Compound & Symmetry & Case & Theory & Remark & Result & measured \\
\hline
TiP2S6 & R3 & sheet, 1 layer & HSEsol & - & calculated band gap 2.34 eV & - \\
GaNbO4 & C2/m & Zn substituting for Ga, 16.7% Zn & HSE06 & - & lattice constant a 12.59 Å; lattice constant b 3.782 Å; lattice constant c 6.643 Å; mean distance from the doped site to its 6 nearest neighbours 2.133 Å; change in volume per atom 1.281 % & - \\
Y2Zn5Si & P21/m & neutral Zn vacancy (5-fold site), 32-atom cell, from the pure elements & HSE06 & doubtful: it includes the strain energy of another functional's geometry & formation energy 1.38 eV & - \\
In2MnMoO6 & R3 & - & rSCAN & doubtful: it includes the strain energy of another functional's geometry & formation energy -1.88 eV per atom & - \\
Ag1 Bi1 Ni5 Pd1 & No. 38 & - & r²SCAN & - & bulk modulus 154 GPa & - \\
Mg2Zn2Se3Te & Cm & (010) surface, 8.3 Å film & MS1 & - & electron affinity 3.26 eV & - \\
beta-cristobalite silicon(IV) oxide & No. 122 & - & HSE06 & - & calculated widest gap near the Fermi level 7.596 eV; calculated gap between filled and empty levels 7.596 eV & SiO2 (amorphous, fused silica): band gap 8.9 eV \\
(110)-oriented Au2 Ga1 Zr1 surface & No. 225 & 11.6-Å-thick slab & PBEsol & - & work function 4.68 eV & - \\
La1 Se1 Sn1 & No. 139 & neutral point defect Sn$_{i}$, 30-atom supercell, referenced to the pure elements & PET-OMAD-S (machine-learned potential) & - & formation energy 0.69 eV & - \\
Pt2 Sn2 Zn3 & No. 194 & point defect As$_{Sn}$, site fraction 1/12 & optPBE-vdW & doubtful: it includes the strain energy of another functional's geometry & substitution energy 0.48 eV & - \\
C3 Ta3 W1 & No. 160 & - & PBEsol & - & volume 11.8 Å³ per atom & - \\
(010)-oriented Al1 Ga1 La1 Zn2 surface & No. 44 & 10.5-Å-thick slab & PBEsol & - & density of states within about 0.2 eV of the Fermi level 0.571 states/eV per atom & - \\
LaInAl & P31m & neutral In-on-Al antisite (next to 6 In and 3 La), 27-atom cell & r2SCAN+SOC & - & density of states within about 0.4 eV of the Fermi level 0.559 states/eV per atom & - \\
YTiNbIr2 & I-4m2 & (100) surface, 6.5 Å film & HSE06 & - & density of states within about 0.2 eV of the Fermi level 0.701 states/eV per atom & - \\
As3 B5 In1 P3 & No. 8 & neutral point defect In$_{As}$ (next to 2 B), 36-atom supercell, referenced to the pure elements & PBEsol & - & formation energy 0.92 eV & - \\
lead zirconate titanate 50/50 (Pb$_2$ZrTiO$_6$) & No. 160 & point defect Sb$_{Pb}$ (site 2 of 2), site fraction 1/8 & WC & doubtful & net spin moment of the cell 0.004 μB; largest spin moment on one atom 0.002 μB & - \\
TiMnTe4 & P-3m1 & neutral Ti-on-Te antisite (next to 3 Mn), 24-atom cell, from the pure elements & SevenNet-l3i5 (machine-learned potential) & doubtful: it includes the strain energy of another functional's geometry & formation energy 1.03 eV & - \\
Ga6 Mg1 Zn1 & No. 123 & point defect Sn$_{Ga}$ (next to 8 Ga, 2 Mg and 2 Zn), site fraction 1/24 & SG4 & - & density of states within about 0.4 eV of the Fermi level 0.350 states/eV per atom & - \\
CdZn2SSe2 & I-4m2 & neutral H interstitial, 30-atom cell & r²SCAN & - & net spin moment of the cell 1 μB; largest spin moment on one atom 0.148 μB & - \\
SrReF6 & Fm-3m & - & PBEsol & without LO-TO splitting & highest zone-center phonon 650 cm⁻¹ & - \\
(100)-oriented Ga1 Sc1 Y1 surface & No. 62 & 7.6-Å-thick slab & LDA & doubtful: it includes the strain energy of another functional's geometry & surface energy 1.45 J/m² & - \\
(110)-oriented As1 In2 Sb1 surface & No. 122 & 6.7-Å-thick slab & HSE06 & - & calculated band gap 0.81 eV & InAs0.50Sb0.50 (alloy, zinc blende, F-43m): band gap 0.11 eV (film, 5 K, magneto-infrared transmission) \\
Au1 Mg1 Pd1 Y1 & No. 216 & - & WC & - & density of states within about 0.2 eV of the Fermi level 0.580 states/eV per atom; mean Fermi velocity 6.851 10⁵ m/s & - \\
Ca4 Mg3 & No. 148 & - & MEAM (force field) & - & bulk modulus 29 GPa & - \\